Computed values

- BiGaO<sub>4</sub> in Cmmm, #65: r²SCAN volume 11.8 A^3/atom
- LuMnB<sub>2</sub> in Pnma, #62: r²SCAN volume 11.6 A^3/atom
- BiAs3O6 in P-1: HSE volume 19.4 A^3/atom
- TiHg2 in I4/mmm: r²SCAN volume 19.8 A^3/atom
- Y<sub>3</sub>O<sub>3</sub>ClF<sub>2</sub> in P-3m1, #164: r2SCAN+rVV10 volume 15.2 A^3/atom
- Ti<sub>21</sub>W<sub>2</sub>O<sub>48</sub> in P222, #16: r2SCAN+U volume 11.7 A^3/atom
- LaFe<sub>9</sub>Si<sub>4</sub> in I4/mcm, #140: r²SCAN volume 13.5 A^3/atom
- Ti<sub>3</sub>Al<sub>5</sub> in Pmmm, #47: r²SCAN volume 15.8 A^3/atom
- AgHg<sub>2</sub>BS<sub>4</sub> in Pmn2<sub>1</sub>, #31: r²SCAN volume 20.8 A^3/atom
- V<sub>2</sub>W<sub>3</sub>O<sub>14</sub> in R-3m, #166: r2SCAN+U+rVV10 volume 13.8 A^3/atom
- K2MgBr4 in Pbam: r2SCAN+rVV10 volume 30.9 A^3/atom
- MgVO<sub>3</sub> in Cmcm, #63: r2SCAN+U volume 13.9 A^3/atom; vs measured: MgVO3 (Cmmm): volume 13.88 Å³/atom (diffraction)